DFT results

ScSeF (C2/m) by SevenNet-l3i5+D3(BJ) (machine-learned potential) → volume per atom 17.8 Å³/atom
monoclinic NiCuGe3O8 (Cm, #8), biaxially strained by -1.5% in the (100) plane by r2SCAN+rVV10 → volume per atom 10.0 Å³/atom
tetragonal Sn2GeSi (P-4m2, #115), at 2 GPa by MACE-MPA-0 (machine-learned potential) → volume per atom 27.1 Å³/atom
tetragonal TaNO (I41md, #109) by optB88-vdW → volume per atom 13.3 Å³/atom [expt.: TaNO (P21/c): volume = 10.66 Å³/atom (diffraction)]
monoclinic mercury(II) metavanadate (HgV2O6) (C2/m, #12) by PET-OMat-S (machine-learned potential) → volume per atom 15.6 Å³/atom [expt.: HgV2O6 (Pbca): volume = 11.69 Å³/atom (293 K, diffraction)]
LiNbTeO6 (R3) by PET-OMat-S (machine-learned potential) → volume per atom 11.9 Å³/atom
trigonal AlYSi2 (P-3m1, #164) by SG4 → volume per atom 19.1 Å³/atom
monoclinic CaGeTe2 (C2/m, #12) by PET-MAD-S 1.6 (machine-learned potential) → volume per atom 30.0 Å³/atom
trigonal TaWC2 (P-3m1, #164) by SevenNet-l3i5 (machine-learned potential) → volume per atom 10.9 Å³/atom
tetragonal TiAg4Te4 (I-42m, #121), biaxially strained by -4.5% in the (110) plane by BLYP → volume per atom 31.4 Å³/atom
MgSe (Cm) by WC → volume per atom 26.8 Å³/atom
monoclinic BiCdInBr2Cl4 (C2, #5) by DFT-PBEsol → volume per atom 32.1 Å³/atom
trigonal SnWTa2S8 (P3m1, #156) by rVV10 → volume per atom 20.4 Å³/atom
ZrNbVW (F-43m) by DFT-HSE06 → volume per atom 16.9 Å³/atom
rhombohedral PtRu3Lu2 (R-3m, #166) by DFT-PBEsol → volume per atom 16.9 Å³/atom
tetragonal Mo3Ta2Ti (P4/mmm, #123) by optB86b-vdW → volume per atom 16.3 Å³/atom
tetragonal GeSi4 (I-4m2, #119), at 1.5 GPa by PET-OMAD-S (machine-learned potential) → volume per atom 20.1 Å³/atom
orthorhombic Ga3Ir3Ti2HfMg3 (Imm2, #44) by MACE-MPA-0+D3(BJ) (machine-learned potential) → volume per atom 15.1 Å³/atom
rhombohedral Ga5In2As6Sb (R3m, #160) by PET-OMAD-S (machine-learned potential) → volume per atom 25.1 Å³/atom
triclinic In2Si2S3O3 (P1, #1), under uniaxial strain of -1% in the [001] direction by DFT-PBEsol → volume per atom 17.0 Å³/atom
trigonal Pb6GeSn5 (P3m1, #156) by DFT-PBEsol → volume per atom 36.8 Å³/atom
rhombohedral Zn3Cd2SSe4 (R3m, #160), biaxially strained by -1.5% in the (11-20) plane by PET-OMat-S+D3(BJ) (machine-learned potential) → volume per atom 23.9 Å³/atom
TePBr (P3m1) by PET-OMat-S+D3(BJ) (machine-learned potential) → volume per atom 26.6 Å³/atom
monoclinic PbSnK2F6 (Pm, #6) by DFT-r2SCAN → volume per atom 20.2 Å³/atom
monoclinic Al2Zn4In (C2/m, #12) by DFT-r2SCAN → volume per atom 16.8 Å³/atom
Mg2Y2LuIn (P-3m1), +1.5% biaxial strain in the (0001) plane by PET-OMAD-S (machine-learned potential) → volume per atom 26.1 Å³/atom
rhombohedral Al2GaLuS6 (R3m, #160) by DFT-r2SCAN → volume per atom 21.6 Å³/atom
Sr2SBr2 (R-3m) by HSE06+D3 → volume per atom 33.1 Å³/atom
triclinic silver(II) sulfate (AgSO4) (P-1, #2), biaxially strained by -3% in the (010) plane by WC → volume per atom 13.1 Å³/atom
orthorhombic GaCuRhCa2 (Imm2, #44), at 2 GPa by OFR2 → volume per atom 19.5 Å³/atom
tetragonal Ca3BaSe4 (P4/mmm, #123), at 4 GPa by DFT (LDA) → volume per atom 25.6 Å³/atom
tetragonal PdZr2Sb3 (P-4m2, #115) by SCAN → volume per atom 22.1 Å³/atom